Mg2Pb3S4Se (No. 166) by hybrid DFT (HSE06) -> theoretical direct gap E_g,dir 1.539 eV
BaN6 (No. 11) by hybrid DFT (HSE06) -> theoretical direct gap E_g,dir 5.122 eV
CdZnSSe (No. 31) by HISS -> theoretical direct gap E_g,dir 2.662 eV [experiment: Cd0.5Zn0.5S0.5Se0.5 (wurtzite, P63mc): band gap 2.45 eV (film, 300 K, optical transmission)]
LaAuO3 (No. 11) by HSEsol -> theoretical direct gap E_g,dir 3.500 eV
BeCdZnTe3 (P3m1), (11-20) surface, 6.4 Å film by HSE12 -> theoretical direct gap E_g,dir 2.881 eV
ZrP2O6F2 (P-3m1) by DFT (LDA) -> theoretical direct gap E_g,dir 4.196 eV
TlF3(010) slab (No. 62), t_film = 10.6 Å by hybrid DFT (HSE06) -> theoretical direct gap E_g,dir 3.526 eV
HfS2 (No. 166), 2D sheet, 1-layer slab by HSE12 -> theoretical direct gap E_g,dir 3.354 eV, hole effective mass (harmonic mean over directions) 0.258 m₀
Sc2S3(010) slab (No. 15), t_film = 16.3 Å by N12 -> theoretical direct gap E_g,dir 1.312 eV [experiment: bulk Sc2S3 (Fddd): band gap 2.8 eV]
MgO(11-20) slab (No. 186), t_film = 6.5 Å by TM -> theoretical direct gap E_g,dir 2.986 eV [experiment: bulk MgO (magnesia, Fm-3m): band gap 7.8 eV]
Bi3AsSe3 (No. 11) by HSE12s -> theoretical direct gap E_g,dir 0.842 eV
CsSrSbBr6(11-20) slab (No. 149), t_film = 3.8 Å by DFT (r2SCAN) (remark: doubtful: the cells may differ in a second way, such as a distortion that only some of them made, so their differences needn't come from the stated change) -> theoretical direct gap E_g,dir 2.553 eV